{"formula": "AlGaMgO4", "sg": "R3m", "xc": "PBEsol", "lattice parameter a [angstrom]": 3.146, "lattice parameter c [angstrom]": 25.32, "theoretical density [g/cm³]": 4.246, "average nearest-neighbor distance [angstrom]": 1.928, "minimum first-shell distance around O [angstrom]": 1.816, "distance from O to its farthest first-shell neighbor [angstrom]": 2.034}
{"formula": "ordered MgS0.25Se0.25Te0.5", "sg": "#1", "xc": "r²SCAN+D4", "remark": "doubtful: it includes the strain energy of another functional's geometry", "ΔE_f [eV per atom]": -1.29}
{"formula": "VO2", "sg": "#26", "case": "lattice parameters set to MnO2 values", "xc": "revTPSS", "net magnetization [μB/atom]": 0.00}
{"formula": "NbZrGe2O8", "sg": "#119", "xc": "PBEsol", "calculated band-gap energy [eV]": 0.00}
{"formula": "Mo2Fe", "sg": "#69", "xc": "r²SCAN", "net magnetization [μB/atom]": 0.77}
{"formula": "Cu2NiInF7", "sg": "Imma", "xc": "PBE+U", "lattice parameter a [angstrom]": 7.686, "unit-cell edge length b [angstrom]": 10.83, "lattice parameter c [angstrom]": 7.115}
{"formula": "Li4BaMgSi2", "sg": "Pmm2", "xc": "LDA", "volume [Å³ per atom]": 19.9}
{"formula": "Pd6Si2Ge", "sg": "#189", "xc": "SevenNet-0 (machine-learned potential)", "remark": "doubtful: it relaxed to a cell whose proportions differ from the given one's by over 8%", "volume [Å³ per atom]": 15.0}
{"formula": "ordered SnS0.5Se1.5", "case": "free-standing 2D crystal", "xc": "r²SCAN+rVV10", "remark": "doubtful", "VBM depth below vacuum [eV]": 6.45}
{"formula": "Ta3AlC2 MAX phase", "measured": "a = 3.09, c = 19.15 Å (MAX phase), density 12.2 g/cm³ (theoretical density from lattice parameters)", "xc": "r²SCAN", "lattice parameter a [angstrom]": 3.091, "lattice parameter c [angstrom]": 19.20, "theoretical density [g/cm³]": 12.42, "average nearest-neighbor distance [angstrom]": 2.303, "minimum first-shell distance around Al [angstrom]": 2.848, "distance from Al to its farthest first-shell neighbor [angstrom]": 3.091}
{"formula": "TiCoAgAl", "sg": "P4mm", "case": "-3.6% biaxial strain in the (001) plane, other dimensions held", "xc": "WC", "density of states within about 0.2 eV of the Fermi energy [states/eV per atom]": 0.841, "average Fermi velocity [10⁵ m/s]": 2.554, "energy difference ΔE with respect to the unstrained lattice [meV per atom]": 41.28, "mean in-plane stress σ_∥ (positive = tensile) [GPa]": -13.66}
{"formula": "ordered PbS0.5Se0.5", "sg": "#123", "measured": "PbS0.5Se0.5 (alloy, Fm-3m): band gap 0.33 eV (300 K)", "xc": "PBEsol", "remark": "doubtful: the gap is so narrow that the bands may be crossed or inverted", "calculated minimum direct energy gap [eV]": 0.070}
{"formula": "NbVN2", "sg": "#187", "xc": "r²SCAN", "density of states within about 0.4 eV of the Fermi energy [states/eV per atom]": 0.142, "energy difference ΔE with respect to the Pmm2 ordered configuration [meV per atom]": 0.012}
{"formula": "Pb2SnHfO6", "sg": "R3m", "xc": "PBEsol", "volume [Å³ per atom]": 14.0}
{"formula": "CsCl-type HfPt", "xc": "CHGNet 0.3.0 (machine-learned potential)", "C11 [GPa]": 187.8, "C12 [GPa]": 191.7, "C44 [GPa]": 15.99}
{"formula": "ordered NiGe0.5Si0.5", "sg": "#31", "case": "+2% [010] uniaxial strain", "xc": "PBEsol", "distance from Ge to its farthest first-shell neighbor [angstrom]": 2.756, "mean lateral strain ε_lat [%]": -0.756}